First-principles data

formula; symmetry; case; theory; remark; result; experiment
hexagonal Ni₅CuSi₃; P6₃/mcm, No. 193; -; DFT (r2SCAN); -; formation enthalpy -0.42 eV/atom; -
monoclinic Ba₂NbN₃; C2/c, No. 15; neutral vacancy on the nitrogen sublattice (VN); DFT (r2SCAN); -; vacancy-induced change in total magnetic moment 1 Bohr magnetons; -
triclinic Ba₈Sr₇RuO₂(O₂)₁₅; P1, No. 1; pH: 7; a Pourbaix diagram (r2SCAN, with tabulated energies of ions and oxides); -; "energy above the Pourbaix hull at pH = 7 and E = 1.23 V 0.64 eV/atom; fraction of atoms, not counting oxygen and hydrogen, that pass into solution or the gas phase at pH 7 and a potential of 1.23 V 94 %; Pilling–Bedworth ratio for the O-containing solids formed at pH 7 and 1.23 V 0.0"; -
orthorhombic ZrNi₅Zn₇; Imm2, No. 44; -; DFT (r2SCAN); -; net spin moment 0.00 μB/atom; -
TaW7; P4/mmm; interstitial C; DFT (r2SCAN); -; "binding energy of a single interstitial C atom -1.16 eV; change in cell volume induced by one extra carbon atom 9.7 Å^3; change in the cell's net magnetic moment due to a single carbon interstitial 0.00 Bohr magnetons"; -
cubic Ta₂₄W₇Mo; Fm3̄m, No. 225; -; DFT (r2SCAN); -; volume per atom 17.4 Å^3/atom; -
Hf6In2N; P-3m1; (10-10) surface; DFT (r2SCAN); -; molecular H₂ adsorption energy (DFT, r2SCAN) -0.33 eV; -
HgCd2TeSe2; Cmc21; -; r2SCAN+rVV10; -; "elastic shear modulus 13 GPa; Young's modulus 37 GPa"; -
rhombohedral Nb₄WSe₁₀; R3m, No. 160; -; r2SCAN+rVV10; the magnetic order is undecided; "largest atom-resolved magnetic moment 0.53 Bohr magnetons; μ_0M_s 0.12 T; magnitude of the spin polarisation P at the Fermi energy 67 %; magnetic energy difference ΔE = E_other − EFM (lowest-energy other order) 0.0 meV per magnetic atom"; -
BeCN2; I-4m2; -; DFT (r2SCAN); -; volume per atom 9.4 Å^3/atom; -
tetragonal YTi₂Ir₂; I4/mmm, No. 139; (001) surface plane; DFT (r2SCAN); -; work function φ 3.36 eV; -
tetragonal Ta₄NiAl; P4/nbm, No. 125; (101) surface plane, treated as non-magnetic; DFT (r2SCAN); -; work function φ 4.31 eV; -
cubic lithium zinc nitride (LiZnN); F4̄3m, No. 216; -; hybrid DFT (HSE06); -; computed Eg 1.89 eV; band gap 1.98 eV (photoacoustic spectroscopy)
FeB-type hafnium monosilicide; -; (101) surface plane, slab: large; DFT (r2SCAN); -; ΔE_H* (r2SCAN) -1.36 eV; -
tetragonal Ca₂Pt₇GaP₃; I4̄m2, No. 119; (116) surface plane; DFT (r2SCAN); -; work function φ 4.43 eV; -
orthorhombic Zn₂GaAsN₄; Pmn2₁, No. 31; (230) surface plane; DFT (r2SCAN); -; surface energy γ 1.42 J/m^2; -
cubic cadmium indium sulfide; -; -; DD-RSH-CAM with spin-orbit coupling; -; computed DD-RSH-CAM Eg(min. direct) − Eg(fundamental) 0.10 eV; -
monoclinic Sr₄Nb₅O₁₅; C2/m, No. 12; (111) surface plane; the study of adsorption in BEEF-vdW (on RPBE's structures); -; BEEF-vdW ensemble standard deviation of the CO adsorption energy 0.15 eV; -
orthorhombic CaPtZn₂; Cmcm, No. 63; -; DFT (r2SCAN); -; "elastic shear modulus 23 GPa; Young's modulus 60 GPa"; -
orthorhombic CuMg₂GaS₄; Pmn2₁, No. 31; -; hybrid DFT (HSE06); -; computed Eg 3.08 eV; -
Ba2Sb2S5; Pca21; -; r2SCAN+rVV10; -; B0 31 GPa; -
rhombohedral Zr₂Al₄C₅; R3̄m, No. 166; -; the RPA on formation and cohesion (on r2SCAN's orbitals); -; RPA cohesive energy 6.03 eV/atom; -
Heusler Au₂ZrIn; Fm3̄m, No. 225; -; DFT (r2SCAN); with spin-orbit coupling; energy above the convex hull of competing phases 39 meV/atom; -
orthorhombic MnIrO₄; Cmmm, No. 65; -; DFT (r2SCAN); -; mass loss as O₂ in the first decomposition step 10.3 %; -